With PBE against the same mixture, we obtain for Ti2RhIrBi2 [P-4m2] (compare: mixture) an E(compound) − E(competing-phase mixture) in DFT-PBE of 67 meV per atom.
Calculations on alpha-zinc metaphosphate with r2SCAN+rVV10 yield an atomic volume of 11.2 Å3/atom. In experiments on it, the volume is 11.31 Å³/atom (diffraction).
Calculations on Eu2YAgSe4 [Cmmm, No. 65] with DFT (r2SCAN) (remark: the magnetic order is undecided) yield a net spin moment of 1.75 μB per atom.
Calculations on Te3I2 [C2/m, No. 12] with hybrid DFT (HSE06) yield a theoretical band-gap energy of 0.00 eV.
With DFT (PBE), we obtain for TbSF [P63/mmc, No. 194] an atomic volume of 17.2 Å3/atom. Experiment gives TbSF (P4/nmm) a volume of 16.55 Å³/atom (diffraction).
Calculations on Ca2GeSiN4 [C2, No. 5] with hybrid DFT (HSE06) yield an atomic volume of 14.2 Å3/atom.
Calculations on Na2ZnSiO4 (sodium zinc orthosilicate) [Pc, No. 7] with DFT (r2SCAN) yield a theoretical band-gap energy of 3.88 eV.
Calculations on Pt2RhSi [C2/m, No. 12] with DFT (r2SCAN) yield a net spin moment of 0.00 μB per atom.
Calculations on rock-salt europium sulfide with DFT (r2SCAN) yield an atomic volume of 25.3 Å3/atom. Experiment gives EuS (Fm-3m) a volume of 26.58 Å³/atom (diffraction).
Calculations on WB2 (tungsten diboride) [Imma, No. 74] with DFT (PBE) yield a volumetric mass density of 12.80 g/cm³, a ΔE vs. competing phases of 259 meV per atom, an atomisation energy per atom of 7.05 eV atom⁻¹ and a N(EF) of 0.41 per eV per atom. In experiments on WB2 (hexagonal), the density is 12.75 g/cm³.
With r2SCAN with spin-orbit coupling, we obtain for Cs2TaOI5 [I4mm, No. 107] a valence-band-edge spin splitting calculated with r²SCAN of 0.000 meV, a Rashba parameter at the VBM (r2SCAN) of 0.04 eV Å, a spin splitting at the bottom of the conduction band with the r2SCAN meta-GGA of 0.000 meV, an αR (CBM, r2SCAN) of 0.04 eV Å and a valley splitting energy at the top of the valence band with the r2SCAN meta-GGA of 0.000 meV.
Calculations on YPtSi2 [Cmcm, No. 63] with DFT (r2SCAN) yield a heat of formation of -1.05 eV atom⁻¹.
With DFT (r2SCAN), we obtain for MgCuSn [Pnma, No. 62] a heat of formation of -0.09 eV atom⁻¹.
With hybrid DFT (HSE06), we obtain for Li7O2N [R3m, No. 160] a theoretical band-gap energy of 1.38 eV.
Calculations on Rb7Fe2F11 [I4/mmm, No. 139] with r2SCAN+U yield a volumetric mass density of 3.98 g/cm³.
Calculations on Na3TlCl4 [Pm-3m, No. 221] with r2SCAN+rVV10 yield a volumetric mass density of 3.36 g/cm³, a ΔE vs. competing phases of 94 meV per atom and an atomisation energy per atom of 3.20 eV atom⁻¹.
With DFT (r2SCAN), we obtain for Mg2FeSb2 [I-42d, No. 122] a heat of formation of -0.14 eV atom⁻¹.
Calculations on GaBN2 [Pna21, No. 33] with DFT (PBE) yield an atomic volume of 8.5 Å3/atom.
With rev-vdW-DF2, we obtain for PbLuAgS3 [Cmcm] a volumetric mass density of 7.39 g/cm³.
Calculations on SmZnSi [P63/mmc] with DFT (PBEsol) yield a ΔE(f → empty bands) in the Hubbard-I limit of 5.2 eV.
Calculations on BaCaTi2N4 [P4mm] with hybrid DFT (HSE06) yield a heat of formation of -1.39 eV atom⁻¹.
Calculations on PbBiO2F [P-1] (temperature: 300) with PET-MAD, anharmonic (SCPH), on a structure that the potential relaxed and DFT didn't yield a static ω_min in the supercell (SCPH, ML potential, T = 300 K) of 8 cm^-1, a static ω of the softest cell-doubling phonon (T = 300 K, SCPH, ML potential) of 8 cm^-1, a static frequency of the lowest Γ-point optical phonon, if polar, at 300 K from SCPH with a machine-learned potential of 52 cm^-1, a SCPH anharmonicity score at 300 K computed with a machine-learned interatomic potential of 0.31, a vibrational free energy at 300 K from SCPH with a machine-learned potential of -16.3 meV per atom and a dynamical stabilization temperature (SCPH, machine-learned potential) of 0.0 K.
With r2SCAN0, we obtain for LiBeCl3 [C2/m, No. 12] a heat of formation of -1.83 eV atom⁻¹.
Calculations on As8P8Te4 [P-1, No. 2] with DFT (r2SCAN) (remark: the crystal is unstable) yield a −ΔE_rxn for O2 uptake of 5.97 eV per molecule.
Calculations on FrCuF3 [C2/c, No. 15] with hybrid DFT (HSE06) yield a max. atomic moment of 0.80 μB, a magnetization of 0.12 T and a min(E_non-FM) − EFM of 0.0 meV per magnetic atom.
With DFT (PBE), we obtain for ErTmPdPt [F-43m, No. 216] an atomic volume of 20.7 Å3/atom.
With DFT (r2SCAN), we obtain for CaY2S4 [I-42d, No. 122] a volumetric mass density of 3.90 g/cm³, a ΔE vs. competing phases of 40 meV per atom and an atomisation energy per atom of 5.55 eV atom⁻¹. Experimentally, CaY2S4 (Yb3S4 type, Pnma) has a density of 3.48 g/cm³ (low-temperature modification, X-ray).
With DFT (PBE), we obtain for Fe4HgBi12 [Im-3, No. 204] a net spin moment of 0.00 μB per atom.
With hybrid DFT (HSE06), we obtain for InRh2I7 [Fdd2, No. 43] a theoretical minimum direct band gap of 1.05 eV.
Calculations on Ta2ReOs [Fm-3m, No. 225] with DFT (PBE) yield an atomic volume of 16.3 Å3/atom.
Calculations on BaWON2 [P31, No. 144] with hybrid DFT (HSE06) yield a theoretical minimum direct band gap of 2.59 eV.
Calculations on K3Ac2Ta3O12 [R3, No. 146] with hybrid DFT (HSE06) yield a theoretical minimum direct band gap of 4.99 eV, a volumetric mass density of 7.26 g/cm³ and a ΔE vs. competing phases of 77 meV per atom.